Computed values

formula	symmetry	theory	volume [Å³/atom]	measured
SiZrO4	P-4m2	GGA-PBE	10.6	SiZrO4 (I41/amd): volume = 10.99 Å³/atom (diffraction)